Computed values

A-La2O3 (ε_biax = +1% in the (0001) plane) was studied in DFT-PBE, where its energy relative to the unstrained structure equals 2.105 meV atom⁻¹ and its average in-plane stress (tensile positive) equals 2.124 GPa.
InGaAlSb3 (No. 8) was studied in PET-OMAD-S+D3(BJ) (machine-learned potential), where its formation enthalpy equals -0.02 eV atom⁻¹.
β-Fe2PO5 (I41/amd) was studied in DFT (LDA), where its net magnetization equals 0.00 μB per atom.
Sn2Si4C3Ge3 (Cm) (-2.4% biaxial strain in the (010) plane) was studied in DFT-r2SCAN, where its electronic DOS in a window of about ±0.4 eV centered on the Fermi energy equals 0.087 states/eV per atom, its energy relative to the unstrained structure equals 16.69 meV atom⁻¹ and its average in-plane stress (tensile positive) equals -6.713 GPa.
Within PET-MAD-S 1.6 (machine-learned potential), HfTa2NbC4 (No. 139) is found to have a frequency of the lowest Γ-point optical mode (negative values denote imaginary frequencies) of 108.5 cm^-1.
Experiment gives Ga2AlN3 (alloy, P63mc) a band gap of 4.09 eV (film, photoluminescence peak). Within HSE06@PBE, Ga2AlN3 (No. 156) (ε_biax = +2% in the (11-20) plane, all other strains zero) is found to have a computed direct gap E_g,dir of 3.345 eV.
TaTi2SnSe8 (No. 10) (+2.25% [100]/[010] shear strain) was studied in PBE+D3(BJ), where its mean distance to the closest neighbouring atom equals 2.579 Å, its minimum first-shell distance around Sn equals 2.691 Å and its maximum distance from Sn to its first-shell neighbors equals 2.727 Å.
Within AM05, TaAl2 (No. 225) (at the lattice parameters of MoAl2) is found to have an electronic DOS in a window of about ±0.2 eV centered on the Fermi energy of 0.959 states/eV per atom and an avg. Fermi velocity v_F of 4.219 10⁵ m/s.
When Te (P3121) is measured, the electron mass is 0.08 m_e (density-of-states). Within revPBE, trigonal Te (remark: doubtful: it relaxed to a cell whose proportions differ from the given one's by over 8%) is found to have an effective mass of electrons of 0.09 m_e.
Within PET-MAD-S 1.6 (machine-learned potential), GeSi5N8 (No. 82) is found to have a frequency of the lowest Γ-point optical mode (negative values denote imaginary frequencies) of 222.4 cm^-1.
As measured, InSe (R3m) has a highest zone-centre phonon of 225 cm⁻¹ (γ (3R), single crystal, A1 nonpolar mode, Raman scattering). Within SevenNet-0+D3(BJ) (machine-learned potential), gamma-InSe (No. 160) (remark: without LO-TO splitting) is found to have a highest-frequency Γ mode without LO–TO splitting of 235 cm^-1.
WMo3S5Se3 (No. 8) (ε_biax = -1.5% in the (100) plane) was studied in PET-MAD-S 1.6+D3(BJ) (machine-learned potential), where its volume equals 18.4 Å³ per atom.
A 2D slab of SnGeS2 (at the lattice parameters of SnGeSe2) was studied in HSE06@PBE, where its computed bandgap energy equals 2.14 eV.
In experiments on PbSe (Fm-3m), the hole mass is 0.34 m_e (300 K). B1 PbSe was studied in DFT-PBEsol, where its direction-averaged hole mass m_h (harmonic mean) equals 0.123 m_e.
As measured, unstrained Fe0.5Ni0.5 (alloy, Fm-3m) has an ordered moment of 2.6 μB (for Fe, neutron diffraction and magnetometry). Within DFT-PBE, L10 NiFe (+1% [100] uniaxial strain, lateral dimensions fixed) is found to have an electronic DOS in a window of about ±0.2 eV centered on the Fermi energy of 0.642 states/eV per atom, an avg. Fermi velocity v_F of 4.497 10⁵ m/s, a spin polarization near E_F of -48.49 %, a largest on-site spin moment of 2.662 Bohr magnetons, an energy relative to the unstrained structure of 1.147 meV atom⁻¹ and a longitudinal stress in uniaxial tension (+) or compression (−) of 3.583 GPa.
hexagonal close-packed Zn (ε_[0001] = +2%, uniaxial) was studied in PBE+D3(BJ) (remark: doubtful), where its avg. Fermi velocity v_F equals 14.98 10⁵ m/s and its energy relative to the unstrained structure equals 1.600 meV atom⁻¹.